First-principles data

[r2SCAN] KCu2F7 (space group I4/mmm): V/N = 11.5 Å3/atom
[r2SCAN] UThN2 (space group R-3m, #166): V/N = 15.9 Å3/atom
[r2SCAN+rVV10] Ag3Cs3Sb2 (space group R-3m, #166): V/N = 36.2 Å3/atom
[r2SCAN+rVV10] Cu4Rb3Br12 (space group Im-3m, #229): V/N = 27.3 Å3/atom
[HSE06] W3N5H3 (space group R3m, #160): V/N = 9.2 Å3/atom
[PBE] Cs2HfTe3 (space group C2/c), no spin: V/N = 46.6 Å3/atom
[r2SCAN] SnAgSc (space group Pnma, #62), non-spin-polarized: V/N = 21.4 Å3/atom; vs experiment: SnAgSc (P-62m): volume 20.94 Å³/atom (293 K, diffraction)
[HSE06] VLiF3 (space group R-3, #148): V/N = 11.0 Å3/atom